Calculated properties

Compound  Space group  Case  Functional  Remark  Result  experiment
Cs<sub>2</sub>TeCl<sub>4</sub>I<sub>2</sub>  I4/m  -  r2SCAN  -  directionally averaged hole effective mass (harmonic mean) 2.005 m0; G<sub>VRH</sub> 5.93 GPa; Young's modulus (Voigt–Reuss–Hill average) 15.19 GPa; C<sub>11</sub> 19.97 GPa; C<sub>12</sub> 7.08 GPa  -
BaSiO3  R-3m  +0.75% biaxial strain in the (0001) plane  r2SCAN  -  directionally averaged hole effective mass (harmonic mean) 1.864 m0; ΔE vs. the undeformed cell 1.247 meV atom⁻¹; average in-plane normal stress (+ tensile, − compressive) 2.674 GPa  -
Rb<sub>2</sub>SBr<sub>4</sub>  I4/mmm  -  LDA  doubtful  directionally averaged hole effective mass (harmonic mean) 6.736 m0  -
reidite (zirconium silicate)  -  -  r2SCAN  -  directionally averaged hole effective mass (harmonic mean) 1.571 m0  -
Pb5HgO6  C2/m  -  r2SCAN  -  directionally averaged hole effective mass (harmonic mean) 0.540 m0  -
Ca<sub>3</sub>MoO<sub>6</sub>  C2/m  -  LDA  doubtful  directionally averaged hole effective mass (harmonic mean) 4.251 m0  -
Cd<sub>3</sub>Be<sub>2</sub>Se<sub>4</sub>Te  Imm2  -  PBEsol  -  directionally averaged hole effective mass (harmonic mean) 0.521 m0  -
Na<sub>2</sub>SrSe<sub>2</sub>  P-3m1  -  mTASK  -  directionally averaged hole effective mass (harmonic mean) 1.858 m0  -
C<sub>4</sub>H<sub>7</sub>BrINTe<sub>2</sub>  Cc  -  PBEsol  -  directionally averaged hole effective mass (harmonic mean) 2.285 m0  -
Al<sub>3</sub>B<sub>2</sub>P<sub>5</sub>  I-4m2  -  TASK  -  directionally averaged hole effective mass (harmonic mean) 0.397 m0  -
PbGe<sub>3</sub>O<sub>8</sub>  C2/m  +1.6% [010] uniaxial strain, lateral dimensions fixed  SCAN  -  directionally averaged hole effective mass (harmonic mean) 1.462 m0  -
Li2TlAsI6  R-3  -  PBEsol  -  directionally averaged hole effective mass (harmonic mean) 0.383 m0; G<sub>VRH</sub> 8.04 GPa; Young's modulus (Voigt–Reuss–Hill average) 20.03 GPa; C<sub>11</sub> 30.68 GPa; C<sub>12</sub> 9.54 GPa  -
tungsten diselenide  P-6m2  at 1 GPa  GFN1-xTB (tight binding)  -  directionally averaged hole effective mass (harmonic mean) 0.817 m0  WSe2 (monolayer, P63/mmc): hole mass = 0.45 m_e (monolayer, temperature dependence of Shubnikov-de Haas oscillation amplitude)
Rb<sub>2</sub>PdH<sub>6</sub>  Fm-3m  -1% biaxial strain parallel to (001)  PBEsol  doubtful  directionally averaged hole effective mass (harmonic mean) 3.086 m0  -
C<sub>6</sub>H<sub>18</sub>BGaO  P2<sub>1</sub>/c  at 2 GPa  optB88-vdW  -  directionally averaged hole effective mass (harmonic mean) 3.576 m0  -
HSbS<sub>2</sub>  C2/m  -  LDA  doubtful  directionally averaged hole effective mass (harmonic mean) 0.522 m0  -
TiZr<sub>2</sub>SSe<sub>5</sub>  P3m1  -  r2SCAN+rVV10  doubtful: the gap is so narrow that the bands may be inverted  directionally averaged hole effective mass (harmonic mean) 0.185 m0  -
wurtzite ZnTe  P63mc  -  WC  -  directionally averaged hole effective mass (harmonic mean) 0.220 m0  ZnTe (zincblende, F-43m): hole mass = 0.68 m_e (300 K)
wurtzite aluminum arsenide  P6<sub>3</sub>mc  +2% [0001] uniaxial strain, lateral dimensions fixed  rSCAN  -  directionally averaged hole effective mass (harmonic mean) 0.310 m0; ΔE vs. the undeformed cell 4.455 meV atom⁻¹; uniaxial stress σ (positive in tension) 3.099 GPa  -
Sr2ScNbO6  P4/mcc  -  r2SCAN  doubtful  directionally averaged hole effective mass (harmonic mean) 0.810 m0  -
In2Al4As5Sb  P3m1  on the lattice of In2Al4P5Sb  PBEsol  -  directionally averaged hole effective mass (harmonic mean) 0.226 m0  -
Mg3Cd2HgSe6  P3m1  -  SCAN  -  directionally averaged hole effective mass (harmonic mean) 0.345 m0  -
BaSiS3  C2/m  -  GLLB-SC  -  directionally averaged hole effective mass (harmonic mean) 1.780 m0  -
SrPbCl6  R-3m  on the lattice of SrPtCl6  rVV10  doubtful  directionally averaged hole effective mass (harmonic mean) 0.625 m0  -
Cu<sub>2</sub>MnTiS<sub>4</sub>  Fmm2  -  AM05  -  directionally averaged hole effective mass (harmonic mean) 0.858 m0; maximum spin magnetic moment on a single atom 4.011 μ_B  -
Sr<sub>3</sub>SnH<sub>2</sub>  Cmcm  -  r2SCAN+rVV10  -  directionally averaged hole effective mass (harmonic mean) 0.559 m0  -
Na2InAlS4  I-4  -  vdW-DF3-opt2  -  directionally averaged hole effective mass (harmonic mean) 0.729 m0  -
SrTiO3  I4/m  +2% biaxial strain in the (001) plane  PBEsol  -  directionally averaged hole effective mass (harmonic mean) 2.335 m0; ΔE vs. the undeformed cell 3.160 meV atom⁻¹; average in-plane normal stress (+ tensile, − compressive) 1.829 GPa  -
C<sub>20</sub>H<sub>14</sub>S<sub>2</sub>  P2<sub>1</sub>/c  at 4 GPa  rVV10  -  directionally averaged hole effective mass (harmonic mean) 1.382 m0  -
Cs<sub>2</sub>PbTe<sub>2</sub>  Ibam  -  PBEsol  doubtful  directionally averaged hole effective mass (harmonic mean) 0.884 m0  -
In<sub>6</sub>WO<sub>12</sub>  R-3  (10-10)-plane biaxial strain: +2.4%, cell clamped out of plane  r2SCAN  -  directionally averaged hole effective mass (harmonic mean) 5.931 m0; average in-plane normal stress (+ tensile, − compressive) 8.521 GPa  -
Cs2SiAsP  Ima2  -  r2SCAN  -  directionally averaged hole effective mass (harmonic mean) 0.772 m0  -